DFT results

Within DFT (PBEsol), B2 cobalt aluminide in Pm3̄m, #221 (remark: doubtful) is found to have a density of states within about 0.4 eV of the Fermi energy of 0.427 states/eV per atom.
Within DFT (PBE), B2 FeCo (remark: doubtful) is found to have a density of states within about 0.4 eV of the Fermi energy of 0.705 states/eV per atom and a spin polarisation near the Fermi level of -57.53 %.
trigonal Sn₃Si₅C₄Ge₄ in P3m1, #156 was studied in optB88-vdW, where its density of states within about 0.4 eV of the Fermi energy equals 0.159 states/eV per atom.
A neutral O interstitial in PtNi3Si4 in Amm2 (32-atom cell) was studied in r2SCAN meta-GGA, where its density of states within about 0.4 eV of the Fermi energy equals 0.261 states/eV per atom.
Within DFT (PBEsol), a neutral Rh-on-Ge antisite in RhGe in Pnma (32-atom cell) is found to have a density of states within about 0.4 eV of the Fermi energy of 0.531 states/eV per atom.
Within revPBE, orthorhombic CrNbP in Pnma, #62 (remark: doubtful: the cell's symmetry or starting geometry may have kept it from a lower structure) is found to have a density of states within about 0.4 eV of the Fermi energy of 0.771 states/eV per atom, a spin polarisation near the Fermi level of 17.82 % and a maximum local spin moment of 1.264 μB.
Phosphorus substituting for sulfur (P_S) (site 6 of 8) in monoclinic MoW₂NbS₈ in Cm, #8 (12.5% P doping) was studied in PBE+D3(BJ), where its density of states within about 0.4 eV of the Fermi energy equals 0.394 states/eV per atom.
P substituting for Si (next to 4 C) in SiC in Pmma (1 in 16) was studied in DFT (PBEsol), where its density of states within about 0.4 eV of the Fermi energy equals 0.204 states/eV per atom.
rhombohedral Fe₂BiTiO₆ in R3, #146 was studied in revPBE (remark: not the ground state; doubtful), where its density of states within about 0.4 eV of the Fermi energy equals 0.432 states/eV per atom and its spin polarisation near the Fermi level equals -91.72 %.
Within r²SCAN+rVV10, rhombohedral Pb₃K₂P in R3̄m, #166 (remark: doubtful) is found to have a density of states within about 0.4 eV of the Fermi energy of 0.395 states/eV per atom.
monoclinic MoVGe₄ in P2₁/m, #11 was studied in DFT (PBEsol), where its density of states within about 0.4 eV of the Fermi energy equals 0.446 states/eV per atom.
Within DFT-LDA, indium substituting for tin (In_Sn) in alpha-tin monoxide in P4/nmm, #129 (on 1 of 16 sublattice sites) is found to have a density of states within about 0.4 eV of the Fermi energy of 0.095 states/eV per atom.
Within DFT (PBEsol), Pd2Ni5IrSi8 in Cm is found to have a density of states within about 0.4 eV of the Fermi energy of 0.289 states/eV per atom and a PdNi₃Si₄–PdIr₃Si₄ mixing energy (Pm endmembers as reference) of -1.035 meV atom⁻¹.
Within r2SCAN meta-GGA, nitrogen substituting for carbon (N_C) in zirconium carbosulfide MAX phase (12.5% N doping) is found to have a density of states within about 0.4 eV of the Fermi energy of 0.269 states/eV per atom.
Tantalum substituting for niobium (Ta_Nb) (site 2 of 2) in trigonal NbSiC₂ in P3m1, #156 (on 1 of 8 sublattice sites) was studied in r²SCAN+D3(BJ)-ATM, where its density of states within about 0.4 eV of the Fermi energy equals 0.242 states/eV per atom.
Within DFT (PBE), Mn3Ge in Pm-3m is found to have a density of states within about 0.4 eV of the Fermi energy of 1.053 states/eV per atom, a spin polarisation near the Fermi level of 49.94 % and a maximum local spin moment of 1.655 μB. Experimentally, Mn3Ge (hexagonal, P63/mmc) has an ordered moment of 2 μB (for Mn, neutron diffraction).
Gallium substituting for indium (Ga_In) in Cu3Au-type InPt₃ (on 1 of 8 sublattice sites) was studied in optB88-vdW, where its density of states within about 0.4 eV of the Fermi energy equals 0.654 states/eV per atom.
Within DFT (PBEsol), carbon substituting for nitrogen (C_N) (next to 3 Hf and 3 Ti) in rhombohedral ordered Hf₀.₂₅Ti₀.₇₅N in R3̄m, #166 (on 1 of 16 sublattice sites) is found to have a density of states within about 0.4 eV of the Fermi energy of 0.372 states/eV per atom.
Within DFT (PBEsol), a neutral Bi vacancy in Ni6AlBi in P4/mmm (32-atom cell) (remark: doubtful) is found to have a density of states within about 0.4 eV of the Fermi energy of 0.902 states/eV per atom and a spin polarisation near the Fermi level of -22.49 %.
Within DFT-LDA, SrAg4SbBi in R3m is found to have a density of states within about 0.4 eV of the Fermi energy of 0.174 states/eV per atom.
Arsenic substituting for silicon (As_Si) in orthorhombic NbTiSi₂ in Immm, #71 (25% As-doped, at a (001) biaxial strain of +0.5% (ordered structure's axes)) was studied in DFT (PBEsol), where its density of states within about 0.4 eV of the Fermi energy equals 0.525 states/eV per atom.
body-centered cubic molybdenum was studied in WC, where its density of states within about 0.4 eV of the Fermi energy equals 0.640 states/eV per atom, its direction-averaged Drude plasma frequency equals 8.837 eV and its bulk resistivity × MFP, directional mean equals 5.859 10⁻¹⁶ Ω m². In the lab, it shows a plasma energy of 5.78 eV (from infrared Drude fit, optical). In the lab, Mo (Im-3m) shows a product of resistivity and mean free path of 6.2 10⁻¹⁶ Ω m² (film, 295 K, by Fuchs' model, Fuchs-Sondheimer fit of resistivity against thickness).
cubic In₂CuO₄ in Fd3̄m, #227 was studied in DFT-LDA, where its density of states within about 0.4 eV of the Fermi energy equals 0.537 states/eV per atom, its spin polarisation near the Fermi level equals -59.79 % and its maximum local spin moment equals 0.548 μB.
Within DFT (PBE), MgAu2PbSn2 in R3m is found to have a density of states within about 0.4 eV of the Fermi energy of 0.396 states/eV per atom.
Zinc on a lattice site (Zn_Ru) in face-centered cubic ruthenium (on 1 of 27 sublattice sites) was studied in DFT (PBE), where its density of states within about 0.4 eV of the Fermi energy equals 0.995 states/eV per atom.
Germanium substituting for aluminum (Ge_Al) in rhombohedral nickel monoaluminide (NiAl) in R3̄m, #166 (on 1 of 16 sublattice sites) was studied in DFT (PBE), where its density of states within about 0.4 eV of the Fermi energy equals 0.495 states/eV per atom.
Within vdW-DF-C09, phosphorus substituting for sulfur (P_S) (next to 3 Nb) in trigonal WNbS₂Se₂ in P3m1, #156 (on 1 of 8 sublattice sites) is found to have a density of states within about 0.4 eV of the Fermi energy of 0.381 states/eV per atom.
Within DFT (PBE), carbon substituting for nitrogen (C_N) in a sheet of Y₂BNBr₂ (on 1 of 4 sublattice sites) is found to have a density of states within about 0.4 eV of the Fermi energy of 0.269 states/eV per atom.
Within LAK, a neutral indium vacancy defect (Vac_In) (site 2 of 5) in orthorhombic In₇Au₄Sb in Amm2, #38 (periodic cell with 24 atoms) is found to have a density of states within about 0.4 eV of the Fermi energy of 0.325 states/eV per atom.
Titanium substituting for tantalum (Ti_Ta) (site 2 of 4) in trigonal VTa₂N₃ in P3, #143 (8.33% Ti doping) was studied in DFT (PBE), where its density of states within about 0.4 eV of the Fermi energy equals 0.173 states/eV per atom.
Within DFT (PBE), a neutral Co vacancy in FeCoB2 in Pmn21 (32-atom cell) is found to have a density of states within about 0.4 eV of the Fermi energy of 0.649 states/eV per atom, a spin polarisation near the Fermi level of -42.58 %, a total magnetization of the cell of 8.266 μB and a maximum local spin moment of 1.323 μB.
Within DFT (PBE), pyrite iron diselenide (remark: doubtful) is found to have a density of states within about 0.4 eV of the Fermi energy of 0.175 states/eV per atom.